Simulation summary

Formula	Space group	Case	Theory	Atomic volume [Å3/atom]	observed
W3Ru5B2	P4/mbm	-	DFT (r2SCAN)	12.8	-
Ga3AlP4	I-42m	-	hybrid DFT (HSE06)	20.4	-
Pb4SnSe5	R-3m	-	r²SCAN+rVV10	28.5	-
Rb2Pd3S4	Fddd	-	DFT (r2SCAN)	25.0	-
double perovskite Ca2InTaO6	-	-	DFT (r2SCAN)	12.5	-
MgSn(BO3)2	R-3	-	DFT (r2SCAN)	9.6	volume = 9.55 Å³/atom (diffraction)
ordered Ga0.5Al1.5O3	R-3	-	DFT (r2SCAN)	8.8	-
BeAl2SiN4	I-42m	-	HSE06+D3	9.1	-
CaCd3O4	Cmmm	-	r²SCAN+rVV10	13.0	-
V36C23P	Pmm2	spin polarization neglected	DFT (r2SCAN)	9.8	-
Lu2Ni2Pb	Cmmm	-	DFT (r2SCAN)	19.6	-
C2H4O2SeS	Pc	-	r²SCAN+rVV10	11.4	volume = 11.87 Å³/atom (173 K, diffraction)
Gd4N2Se3	C2/m	-	DFT (r2SCAN)	23.6	-
Mg7Sc16SbO32	P-43m	-	r²SCAN0	12.0	-
YInSe3	Pnma	-	r²SCAN+rVV10	26.0	-
Ag2HgGeSe2S2	C2	-	r²SCAN+rVV10	24.0	-